As measured, GeS (orthorhombic (GeS-type, Pnma)) has an ionisation energy of 5.7 eV (photoemission). PBEsol predicts that a (11-20) slab of GeS (germanium(II) sulfide) (space group R3m, #160) (11.3 Å thick layer) has an IP of 4.9 eV.

HISS gives a (100) slab of CsNaTe (space group P4/nmm, #129) (10.5 Å thick layer) an IP of 4.2 eV.

HSE06 gives a (001) slab of Ti2GeO6 (space group P42/mnm, #136) (8.8 Å thick layer) an IP of 7.5 eV.

HSE06 predicts that a (010) slab of Cd2ZnSeTe2 (space group Cmc21, #36) (11.4 Å thick layer) has an IP of 5.9 eV.

vdW-DF3-opt1 gives the (100) surface of CsCaBr3 (space group Cmcm) (8.6 Å film) an IP of 6.0 eV.

PBEsol predicts that a (100) slab of Ba5SSe4 (space group Immm, #71) (6.9 Å thick layer) has an IP of 3.5 eV.

HSE06 predicts that a (010) slab of IrAsTe (space group Pca21, #29) (12.3 Å thick layer) has an IP of 5.3 eV.

MS0 predicts that a (100) slab of CuGa2AsTe2 (space group I-4m2, #119) (10.4 Å thick layer) has an IP of 4.1 eV.

r²SCAN+rVV10 gives a (010) slab of Cd3Zn2Te5 (space group Cm, #8) (8.9 Å thick layer) an IP of 5.5 eV.

HISS gives a (100) film of CaMgSb2 (about 9 Å thick ({100} on the underlying tetragonal axes), with Cd for the outermost Mg) an IP of 4.2 eV.

HSE06 gives a (100) slab of CsAg3Se2 (space group C2/m, #12) (7.6 Å thick layer) an IP of 4.0 eV.

HISS predicts that the (110) surface of antifluorite Mg2Ge (space group Fm-3m) (13.5 Å film) has an IP of 4.2 eV.

r²SCAN predicts that a (110) slab of Mg3BN3 (magnesium boronitride) (space group P4/mmm, #123) (6.5 Å thick layer) has an IP of 4.0 eV.

r²SCAN+rVV10 predicts that a sheet of In4Se3S (space group P2/m) (2 layers) has an IP of 6.0 eV.

PBEsol predicts that a (010) slab of MgCd2Hg2Te5 (space group Imm2, #44) (4.6 Å thick layer) has an IP of 5.3 eV.

HSE06 gives a (11-20) slab of SrNiTeO6 (space group P312, #149) (7.5 Å thick layer) (remark: doubtful: the cells may be in different spin or electronic states, so their differences needn't come from the stated change) an IP of 7.4 eV.

r²SCAN gives a (100) slab of Sr2MgZnBi4 (space group I-4m2, #119) (4.5 Å thick layer) an IP of 4.1 eV.

HSE06 gives a (11-20) slab of RuTlF6 (space group R-3m, #166) (3.8 Å thick layer) an IP of 9.1 eV.

r²SCAN+SOC gives a (001) slab of Pb3S2Se (space group Immm, #71) (12.7 Å thick layer) an IP of 4.7 eV.

HSE06 gives a (11-20) slab of ZnInPS (space group R3m, #160) (4.0 Å thick layer) an IP of 6.3 eV.

In the lab, TiO2 (phase not stated) shows an ionisation energy of 7.3 eV. HSE06 predicts that a (010) slab of baddeleyite titanium(IV) oxide (9.7 Å thick layer) has an IP of 5.0 eV.

HSE03 predicts that a (110) film of CdO (about 11 Å thick, with Zn for the outermost Cd) has an IP of 6.4 eV.

rSCAN predicts that a (11-20) slab of B2PSb (space group R3m, #160) (8.6 Å thick layer) has an IP of 5.1 eV.

PBEsol predicts that a (11-20) slab of Rb2MgFeH6 (space group P-3m1, #164) (9.0 Å thick layer) has an IP of 2.5 eV.

HSE06 predicts that a (010) slab of Cu2GeS2Se (space group Imm2, #44) (16.8 Å thick layer) has an IP of 5.2 eV.

LDA predicts that a (11-20) slab of InGa4As2Sb3 (space group R3m, #160) (4.3 Å thick layer) has an IP of 5.1 eV.

HSE12s+SOC gives the (010) surface of LaCoC (space group P21/c) (6.2 Å film) an IP of 2.5 eV.

HISS+SOC predicts that a (010) slab of LaYSc2O6 (space group Pmn21, #31) (11.5 Å thick layer) has an IP of 7.0 eV.

r²SCAN gives the (010) surface of SrTaF7 (space group P21/m) (14.4 Å film) an IP of 9.6 eV.

AM05 gives a (110) film of CdZnS2 (approximately 10 Å in thickness, {21-30}-oriented with respect to the parent hexagonal axes) an IP of 5.5 eV.

r²SCAN predicts that a (001) slab of SrYAgSe3 (space group P21/m, #11) (8.9 Å thick layer) has an IP of 5.3 eV.

rVV10 predicts that a sheet of Sn2WMo2S10 (space group Cm, #8) (2 layers thick) has an IP of 6.1 eV.